DFT results

PBEsol run on SrPbHfTiO6 [Pmmm] finished: mean atomic volume = 13 Å³/atom
PBEsol run on zinc-blende InP [F-43m] finished: mean atomic volume = 25 Å³/atom [experiment: volume 25.27 Å³/atom (diffraction)]
PBEsol run on rock-salt TaC [Fm-3m] finished: mean atomic volume = 11 Å³/atom [experiment: volume 11.04 Å³/atom (diffraction)]
SevenNet-l3i5 (machine-learned potential) run on trigonal NiSi2 [P-3m1] finished: mean atomic volume = 13 Å³/atom [experiment: NiSi2 (Fm-3m): volume 13.17 Å³/atom (diffraction)]
PET-MAD-S 1.6 (machine-learned potential) run on cubic K3Bi finished: mean atomic volume = 39 Å³/atom [experiment: K3Bi (P63/mmc): volume 45.17 Å³/atom (diffraction)]
rev-vdW-DF2 run on orthorhombic PbBr2 [Cmce] finished: mean atomic volume = 36 Å³/atom [experiment: PbBr2 (Pnma): volume 30.32 Å³/atom (diffraction)]
MACE-MPA-0 (machine-learned potential) run on monoclinic AgCuGeSe3 [Cm] finished: mean atomic volume = 24 Å³/atom
PET-OMat-S (machine-learned potential) run on Th2Cu [I4/mcm] finished: mean atomic volume = 26 Å³/atom [experiment: volume 26.00 Å³/atom (diffraction)]
r2SCAN run on monoclinic HfTiGeSi3 [C2] finished: mean atomic volume = 15 Å³/atom
PBE run on tetragonal ordered Zn0.5Cd0.5Te [P-4m2] finished: mean atomic volume = 32 Å³/atom
PET-MAD-S 1.6 (machine-learned potential) run on triclinic HfTiZr2O8 [P1] finished: mean atomic volume = 11 Å³/atom
PET-OMat-S (machine-learned potential) run on tetragonal CuScSe2 [I-42d] finished: mean atomic volume = 25 Å³/atom
PBEsol run on mixed-valence perovskite CsAuCl3 finished: mean atomic volume = 29 Å³/atom [experiment: volume 30.49 Å³/atom (diffraction)]
EAM (force field) run on MoSi2-type FeAl2 [I4/mmm] finished: mean atomic volume = 15 Å³/atom
PBE+D3(BJ) run on monoclinic ZrSn3S8 [P2/m] finished: mean atomic volume = 22 Å³/atom
MACE-MPA-0 (machine-learned potential) run on Ti2CoNiSi2 [P21/m] finished: mean atomic volume = 13 Å³/atom
SevenNet-0 (machine-learned potential) run on monoclinic AlMo [P2/m] finished: mean atomic volume = 16 Å³/atom
PBEsol run on Ni2GaAs [Pmn21] finished: mean atomic volume = 13 Å³/atom
PBE run on Fe5Rh2Pd3 [P4/mmm] finished: mean atomic volume = 14 Å³/atom
r²SCAN+D3(BJ) run on tetragonal ordered Zn0.5Cd0.5S [P-4m2] finished: mean atomic volume = 22 Å³/atom
r2SCAN run on monoclinic SiGe2N4 [P21/m] finished: mean atomic volume = 12 Å³/atom
rigid-ion Morse (force field) run on BaSrTi2O6 [P4/mmm] finished: mean atomic volume = 12 Å³/atom
PET-OMAD-S (machine-learned potential) run on Sn3SbAs2 [Immm] finished: mean atomic volume = 25 Å³/atom
PET-MAD-S 1.6 (machine-learned potential) run on orthorhombic MgCuAl2 [Cmcm] finished: mean atomic volume = 16 Å³/atom [experiment: volume 16.55 Å³/atom (diffraction)]
PET-OMAD-S (machine-learned potential) run on cubic ZrSn3C4 [P-43m] finished: mean atomic volume = 16 Å³/atom
optB88-vdW run on orthorhombic SnO [Pmn21] finished: mean atomic volume = 21 Å³/atom [experiment: SnO (P4/nmm): volume 18.13 Å³/atom (296 K, diffraction)]
MACE-MPA-0 (machine-learned potential) run on monoclinic Ge5SSe2Te2 [Cm] finished: mean atomic volume = 25 Å³/atom
PBE run on B2 ScCu [Pm-3m] finished: mean atomic volume = 17 Å³/atom [experiment: volume 17.26 Å³/atom (diffraction)]
PET-OMat-S (machine-learned potential) run on monoclinic CdZnV2O7 [C2] finished: mean atomic volume = 14 Å³/atom
PBEsol+D3(BJ) run on rhombohedral RbLaF4 [R-3m] finished: mean atomic volume = 18 Å³/atom [experiment: RbLaF4 (Pnma): volume 16.84 Å³/atom (295 K, diffraction)]
PET-OMat-S+D3(BJ) (machine-learned potential) run on cubic ordered AlSb0.25As0.75 [P-43m] finished: mean atomic volume = 24 Å³/atom
PBE run on Al5InP3As3 [P1] finished: mean atomic volume = 23 Å³/atom